| Crystal | Symmetry | System | Functional | Remark | Result | experimental value |
|---|---|---|---|---|---|---|
| GeSi2 | P-3m1 | +1.2% (0001) biaxial strain | HSE06 | - | calculated lowest direct bandgap 0.963 eV; E_strained − E_unstrained 3.957 meV per atom; average in-plane normal stress (+ tensile, − compressive) 2.626 GPa | - |
| CaCoRuGe2 | I-4m2 | - | LDA | doubtful: it includes the strain energy of another functional's geometry | ΔE_f -0.53 eV atom⁻¹ | - |
| MoFe2Pt3 | P4/mmm | -2.4% (001) biaxial strain | GGA-PBEsol | - | average volume per atom 13.6 Å3/atom | - |
| Al6PSb5 | Pmmm | under an applied pressure of 1.5 GPa | GGA-PBEsol | - | density of states within about 0.4 eV of the Fermi energy 0.477 states/eV per atom | - |
| Cd6TeS5 | P31m | - | GGA-PBEsol | - | compression modulus 57 GPa | - |
| MgY2Cu2 | P4/mbm | - | vdW-DF2 | - | density of states within about 0.2 eV of the Fermi energy 1.038 states/eV per atom | - |
| AlGa4NP4 | R3m | -3% (0001) biaxial strain | HSE06 | - | a-axis lattice constant 3.609 Å; c lattice constant 46.49 Å; crystal density 4.215 g cm⁻³; average nearest-neighbor distance 2.200 Å; shortest bond length from P to its first coordination sphere 2.274 Å; longest P bond length in the first coordination shell 2.352 Å | - |
| rock-salt indium(III) arsenide | Fm-3m | under an applied pressure of 2 GPa | GFN1-xTB (tight binding) | - | average volume per atom 19.1 Å3/atom | InAs (F-43m) at ambient pressure: volume = 27.79 Å³/atom (diffraction) |
| Rh3Zn2Sb | P-3m1 | uniaxially strained by -0.8% along [11-20] | GGA-PBEsol | doubtful: the k-mesh, or the interpolation on it, may be too coarse | tension-positive uniaxial stress 1.058 GPa | - |
| Ti3TaCo4 | R-3m | - | r²SCAN | - | calculated E_gap 0.00 eV | - |
| RaMgBiH | P3m1 | - | PET-MAD-S 1.6 (machine-learned potential) | without LO-TO splitting | top zone-centre optical mode 1047 cm⁻¹ | - |
| CaYFe2O5 | P4/mmm | - | HSE06 | - | C13 71.68 GPa; C33 186.4 GPa; C44 37.44 GPa; maximum local spin moment 3.924 Bohr magnetons; Poisson's ratio (Hill) 0.318; polycrystalline longitudinal elastic wave velocity v_l 6.898 km s⁻¹ | - |